Simulation summary

[MS-B86bl] Au6Si (space group P4/mmm), Cu substituting for Au (site 2 of 3), 1 in 24: N(E) within ~0.4 eV of EF = 0.314 states/eV per atom
[r2SCAN meta-GGA] Ca4InSb (space group P4/mmm), neutral vacant Ca site, 24-atom host supercell, chemical potentials taken from the elemental phases: formation energy E_f = 1.79 eV
[r2SCAN meta-GGA] PdIn(100) surface (space group C2/m), 12.2 Å slab: average nearest-neighbor distance ⟨dNN⟩ = 2.723 Å, vertical distance between the film's topmost and bottommost nuclei = 11.54 Å, shortest nearest-neighbor distance = 2.660 Å
[DFT (PBEsol)] Ga3AlP2Sb2 (space group R3m): elastic modulus C33 = 134.2 GPa, elastic modulus C44 = 32.55 GPa, VRH Poisson's ratio = 0.260, Vickers hardness HV from an empirical formula = 5.422 GPa, polycrystalline longitudinal elastic wave velocity vl = 4.896 km/s, transverse elastic wave velocity in the polycrystal = 2.788 km/s
[PET-MAD-S 1.6 (machine-learned potential)] Mg2GaAl2 (space group P2/m) (remark: doubtful; without LO-TO splitting): top zone-centre optical mode = 340 cm-1
[DFT (PBEsol)] Ta4WMo, slab model of the (110) surface, thickness of about 9 Å, with substitution of the outermost W by Cr: work function φ = 4.64 eV
[HSE06 hybrid DFT] Sr2Au4InSn3 (space group P-4m2), Mg replacing In, 1-in-4 replacement: N(E) within ~0.4 eV of EF = 0.334 states/eV per atom
[DFT (PBEsol)] CaCu6Sb4 (space group P3), neutral vacant Sb site (9-fold site), 33-atom supercell: N(E) within ~0.4 eV of EF = 0.369 states/eV per atom
[DFT (PBEsol)] PtIn6 (space group P4/mmm), Pd substituting for Pt, 1 in 4: N(E) within ~0.4 eV of EF = 0.472 states/eV per atom
[TM] In2Al2BAs5(11-20) surface (space group R3m), 8.0 Å slab: ionization potential (IP) = 5.07 eV
[MACE-MPA-0 (machine-learned potential)] CdO (space group P63/mmc): mean atomic volume = 16.1 Å³/atom [lab value: CdO (Fm-3m): volume 12.95 Å³/atom (diffraction)]
[HSE06 hybrid DFT] InCr4NiSe8 (space group I-4m2) (remark: doubtful): highest spin magnetic moment among all atomic sites = 3.132 Bohr magnetons
[HSE06 hybrid DFT] YRhPdIn (space group F-43m), (110) surface, 4.7 Å film: theoretical band gap Eg = 0.00 eV
[PET-OMat-S (machine-learned potential)] ZrTiSi4 (space group Pmma), (100) surface, 7.2 Å film: specific surface energy = 1.56 J/m²
[mBEEF] Y4Bi3 (space group I-43d), neutral Y interstitial, 28-atom cell: N(E) within ~0.4 eV of EF = 0.879 states/eV per atom
[HSE03] RuIr2NiAl4 (space group P4mm), Pt substituting for Ir (14-fold site), 1 in 8: N(E) within ~0.4 eV of EF = 0.193 states/eV per atom
[r2SCAN meta-GGA] KAsF6 (space group C2/m): ΔHf = -2.63 eV atom⁻¹
[DFT-LDA] YTiCu5Pd (space group Pmm2): theoretical band gap Eg = 0.00 eV
[HSE06 hybrid DFT] ScPd7Ge2, (100) film, about 8 Å thick (on the ordered crystal's own axes): work function φ = 4.56 eV
[BEEF-vdW] Sn3Ge11 (space group R3m), neutral vacant Ge site (site 7 of 11), 42-atom supercell: N(E) within ~0.4 eV of EF = 0.189 states/eV per atom
[AM05] ilmenite ZnSnO3, Te replacing Sn, 1-in-8 replacement (remark: doubtful: it includes the strain energy of another functional's geometry): substitution energy E_sub = 2.66 eV
[r2SCAN meta-GGA] BaCuN (space group P42/mmc), Mg replacing Cu, 1-in-8 replacement: cell length a = 3.813 Å, c-axis length = 8.203 Å, average distance from the impurity site to the 2 nearest atoms = 1.974 Å, ΔV_atom/V_atom = 1.964 %
[DFT (PBEsol)] VNi3 (space group Pmmn): mean atomic volume = 10.8 Å³/atom [lab value: VNi3 (I4/mmm): volume 11.14 Å³/atom (diffraction)]
[r2SCAN meta-GGA] Nb2CN (space group P63/mmc), (11-20) surface, 7.8 Å film: specific surface energy = 2.55 J/m²